DFT results

According to GGA-PBE, rocksalt BaS (+1.5% equibiaxial strain in (111)) has a mh* (harmonic average over directions) of 0.556 mₑ, an E(ε) − E(0) of 3.402 meV/atom and a ⟨σ∥⟩ (tension positive) of 1.049 GPa.
At the RPBE level, Ti2TaAl5 (space group P4/mmm) shows a calculated band-gap energy of 0.00 eV.
According to GGA-PBEsol, 2H-CuInO2 (space group P63/mmc) (at 4 GPa) (remark: without LO-TO splitting) has a highest phonon wavenumber at q = 0 (without LO–TO splitting) of 737 cm^-1. Experiment gives CuInO2 (3-layer polytype, R-3m) at ambient pressure a highest zone-centre phonon of 678 cm⁻¹ (powder, Raman).
At the MACE-MPA-0 (machine-learned potential) level, VMoCSi (space group P3m1) shows a formation energy per atom of -0.21 eV/atom.
According to MACE-MPA-0 (machine-learned potential), WVCN (space group P3m1) has an atomic volume of 9.6 Å^3/atom.
At the GFN1-xTB (tight binding) level, zinc-blende BP (space group F-43m) (+2.4% biaxial strain in the (001) plane, other dimensions held) shows a mh* (harmonic average over directions) of 0.222 mₑ, an E(ε) − E(0) of 16.22 meV/atom and a ⟨σ∥⟩ (tension positive) of 8.578 GPa.
According to LDA, TiRuCN (space group P4/mmm) has an atomic volume of 9.4 Å^3/atom.
At the PBE0@PBE level, AlBaSiH (space group P3m1) shows a calculated band-gap energy of 1.72 eV.
At the GGA-PBEsol level, K2HBr (space group P4/mmm) shows a ρ_calc of 2.120 g/cm3, an average nearest-neighbor distance of 3.146 Å, a mean separation ⟨d⟩ between bromine and its 6 closest neighbors of 3.146 Å and a mean separation ⟨d⟩ between hydrogen and its 6 closest neighbors of 3.146 Å.
According to PET-OMAD-S (machine-learned potential), cubic BaCl2 (space group Fm-3m) has a Voigt–Reuss–Hill shear modulus of 8.75 GPa, a Young's modulus (Voigt–Reuss–Hill average) of 24.03 GPa, an elastic constant C11 of 48.67 GPa, an elastic constant C12 of 23.30 GPa, an elastic constant C44 of 6.79 GPa and a max. Γ phonon freq. (computed cell) of 181.8 cm^-1.
At the GW (G0W0 from PBE) level, GaBP2 (space group P3m1) shows a calculated band-gap energy of 1.02 eV.
According to GGA-PBEsol, wurtzite AlN (space group P63mc) (-1.5% uniaxial strain along [11-20]) has a mean ε_trans of 0.375 %.